Computed values

## A15 V3Pt in Pm-3n
r2SCAN results
mean density of states in a window of roughly ±0.2 eV centred on E_F: 1.371 states/eV per atom

## Nb2SnS2Se4 in #156
r2SCAN+D3(BJ) results
remark: without LO-TO splitting
maximum zone-center phonon frequency (no LO-TO splitting): 357 cm^-1

## AgCuZn2 in #25
r2SCAN+rVV10 results
mean atomic volume: 14 Å3/atom

## Rb2PdF2Br2 in Pmm2
r2SCAN results
remark: without LO-TO splitting
maximum zone-center phonon frequency (no LO-TO splitting): 426 cm^-1

## TaC (tantalum(IV) carbide) in #63
PBEsol results
remark: without LO-TO splitting
maximum zone-center phonon frequency (no LO-TO splitting): 617 cm^-1

## Ca3Mg3In2 in #189
N12-SX results
computed band gap E_g: 0.0 eV

## Ba3Zn2Sb4 in #12
PBEsol results
shear modulus (VRH average): 20.87 GPa
Young's modulus (Voigt–Reuss–Hill average): 52.52 GPa
Poisson's ratio (Voigt–Reuss–Hill average): 0.258
longitudinal wave velocity of the polycrystalline aggregate: 3.291 km s⁻¹
S-wave velocity of the polycrystalline material: 1.879 km s⁻¹
θ_D^el: 195.6 K

## Cu2ZnPbS4 in #121
PBEsol results
mean atomic volume: 20 Å3/atom

## CuBC4N4 in P-43m
TPSS results
mean atomic volume: 16 Å3/atom

## PtPbBiO6 in #149, +2.4% biaxial strain in the (0001) plane, other dimensions held
vdW-DF3-opt2 results
mean density of states in a window of roughly ±0.2 eV centred on E_F: 0.494 states/eV per atom
E(ε) − E(0): 13.13 meV/atom
half-trace of the in-plane stress tensor (compression negative): 6.141 GPa

## Ag3Au2Zn in #123
PET-OMAD-S (machine-learned potential) results
remark: without LO-TO splitting
maximum zone-center phonon frequency (no LO-TO splitting): 167 cm^-1

## BaZnO2 (barium zinc oxide) in #63, +3% biaxial strain in the (010) plane
PBEsol results
remark: without LO-TO splitting
maximum zone-center phonon frequency (no LO-TO splitting): 607 cm^-1

## CdPbS2 in P4/mmm
optB88-vdW results
lowest Γ-point phonon frequency excluding acoustic modes (imaginary reported as negative): 16.33 cm^-1

## ErAu5 in #216
SevenNet-0 (machine-learned potential) results
longitudinal wave velocity of the polycrystalline aggregate: 2.900 km s⁻¹
S-wave velocity of the polycrystalline material: 0.999 km s⁻¹
θ_D^el: 124.8 K

## ZnSc2GeO6 in #164
MACE-MPA-0+D3(BJ) (machine-learned potential) results
lowest Γ-point phonon frequency excluding acoustic modes (imaginary reported as negative): -44.16 cm^-1

## IrCuIn4 in P4/mmm
HSE06 results
mean atomic volume: 21 Å3/atom

## Cu6MgAl in #225
PET-OMat-S (machine-learned potential) results
shear modulus (VRH average): 47.79 GPa
Young's modulus (Voigt–Reuss–Hill average): 127.3 GPa
c11: 154.4 GPa
c12: 111.7 GPa
c44: 81.27 GPa
Poisson's ratio (Voigt–Reuss–Hill average): 0.332

## Ga2Te2S in Cc
PET-OMat-S (machine-learned potential) results
mean atomic volume: 31 Å3/atom

## Mg3V2O8 in Cmce, +3.6% uniaxial strain along [001]
r2SCAN results
computed band gap E_g: 3.7 eV
expt.: unstrained Mg3V2O8 (Cmce): optical gap = 3.85 eV (fundamental absorption boundary, optical absorption)

## PCl2Br in #1, on the lattice of AsCl2Br
TASK results
computed direct gap E_g,dir: 3.171 eV

## NaCuHgSnSe4 in #82, +2.4% biaxial strain in the (110) plane, other dimensions held
PBEsol results
remark: without LO-TO splitting
maximum zone-center phonon frequency (no LO-TO splitting): 201 cm^-1

## Y2Zn2AsSbO2 in #99
HSE06 results
computed direct gap E_g,dir: 1.306 eV

## Be3ZnSe4 in #215, at 2.5 GPa
optB88-vdW results
lowest Γ-point phonon frequency excluding acoustic modes (imaginary reported as negative): 102.3 cm^-1

## BaSr2NiSi2O8 in #164
CAM-B3LYP results
compression modulus: 115 GPa

## ScZr3Ga2 in P-4m2
revTPSS results
mean density of states in a window of roughly ±0.2 eV centred on E_F: 0.833 states/eV per atom

## Rb2MnGeS4 in #121
PBEsol results
shear modulus (VRH average): 14.21 GPa
Young's modulus (Voigt–Reuss–Hill average): 36.25 GPa
max. Γ phonon freq. (computed cell): 380.2 cm^-1
max. atomic spin moment m_s: 4.180 Bohr magnetons
Poisson's ratio (Voigt–Reuss–Hill average): 0.276
longitudinal wave velocity of the polycrystalline aggregate: 3.579 km s⁻¹

## YTiGe in #129
HSE06 results
mean atomic volume: 21 Å3/atom
expt.: volume = 20.85 Å³/atom (diffraction)

## Be2HgZnSe4 in #8
EV93 results
orientationally averaged effective hole mass (harmonic average): 0.396 m0

## Li5AuO4 in #12
PBEsol results
formation energy from the elements: -1.6 eV/atom

## Rb2HfFBr5 in #107
HSE06 results
computed direct gap E_g,dir: 4.331 eV

## SbI3Br2Cl6 in #2, at 6 GPa
LDA results
lowest Γ-point phonon frequency excluding acoustic modes (imaginary reported as negative): 62.75 cm^-1

## HfIrAuSn in I-4m2
PBEsol results
lowest Γ-point phonon frequency excluding acoustic modes (imaginary reported as negative): 72.03 cm^-1